Computed values

When a two-dimensional structure of W$_2$MoS$_6$ (Cm, no. 8) (1 ML) is calculated with PBE+D3(BJ), the cleavage energy is 0.5 J/m2.

We ran GGA-PBE on a neutral oxygen interstitial (O$_\text{i}$) in InAl$_3$O$_6$ (R3, no. 146) (40-atom cell, μ$_i$ = μ$_i$(pure element)) and found that its defect formation enthalpy ΔH$_f$ is 2.7 eV.

When PtPd$_2$Ni$_3$Si$_3$ (Amm2, no. 38) is calculated with GGA-PBEsol, the a-axis lattice constant is 3.482 Å, the b lattice parameter is 10.49 Å and the lattice parameter c is 6.092 Å.

We ran GGA-PBEsol on BVS$_4$ (I$\bar{4}$, no. 82) (remark: without LO-TO splitting) and found that its highest Γ-point phonon frequency is 578 cm⁻¹.

When Ga$_3$B$_2$As$_4$Sb (R3m, no. 160) is calculated with GGA-PBE, the cell volume per atom is 21 Å^3/atom.

We ran GGA-PBE on a (11$\bar{2}$0) slab of InBP$_2$ (ca. 7 Å thick, in the ordered crystal's own setting) and found that its valence band maximum below the vacuum level is 4.8 eV.

We ran optB88-vdW on the (11-20) surface of YGa2 (P6/mmm) (6.3 Å film) and found that its WF is 4.1 eV.

We ran PBE+D3(BJ) on a phosphorus substitutional on selenium (P$_\text{Se}$) (site 8 of 8) in In$_7$GaSe$_8$ (Pm, no. 6) (x_P = 12.5%) and found that its a-axis lattice constant is 6.976 Å, its b lattice parameter is 4.028 Å, its lattice parameter c is 16.24 Å, its average distance from the impurity site to the 3 nearest atoms is 2.499 Å and its relative change in volume per atom is -1.246 %.

When neutral tungsten on the hafnium site (W$_\text{Hf}$) in HfTiW$_4$ (F$\bar{4}$3m, no. 216) (supercell of 24 atoms) is calculated with GGA-PBE, the average outward displacement of the defect's nearest neighbors is -0.013 Å and the largest displacement magnitude among host-lattice atoms is 0.019 Å.

We ran PET-MAD-S 1.6+D3(BJ) (machine-learned potential) on a neutral Pt interstitial in PtS2 (P-3m1) (27-atom cell, S-rich) (remark: doubtful: it relaxed to a cell whose proportions differ from the given one's by over 8%) and found that its defect formation enthalpy ΔH$_f$ is 3.7 eV.

When a silicon substitutional on gallium (Si$_\text{Ga}$) in Ta$_3$Ga$_2$ (P4/mbm, no. 127) (x_Si = 12.5%) is calculated with GGA-PBE, the average DOS within approximately ±0.4 eV of the Fermi level is 0.341 states/eV per atom.

We ran RPBE+D3 on a (1 1 0)-oriented surface of Nowotny–Juza lithium zinc nitride (8.7 Å thin film) and found that its valence band maximum below the vacuum level is 3.7 eV.

We ran SevenNet-0 (machine-learned potential) on orthorhombic lanthanum tantalate and found that its cell volume per atom is 14 Å^3/atom. Experimentally, it has a volume of 13.72 Å³/atom (diffraction).

We ran DFT-LDA on In$_2$SiGeO$_7$ (Cm, no. 8) (remark: doubtful: it includes the strain energy of another functional's geometry) and found that its formation energy is -2.2 eV atom⁻¹.

We ran MACE-MPA-0 (machine-learned potential) on SnGe$_4$SiN$_8$ (C2/m, no. 12) and found that its formation energy is -0.1 eV atom⁻¹.

When a chlorine substitutional on oxygen (Cl$_\text{O}$) (next to 2 Ir and 1 Ru) in RuIrO$_4$ (Cmmm, no. 65) (1-in-16 doping, with -1.5% equibiaxial strain parallel to (100), a {110} plane of the underlying tetragonal lattice) is calculated with GGA-PBEsol, the a-axis lattice constant is 6.232 Å, the b lattice parameter is 6.616 Å, the lattice parameter c is 3.087 Å, the average distance from the impurity site to the 3 nearest atoms is 2.190 Å and the relative change in volume per atom is 3.739 %.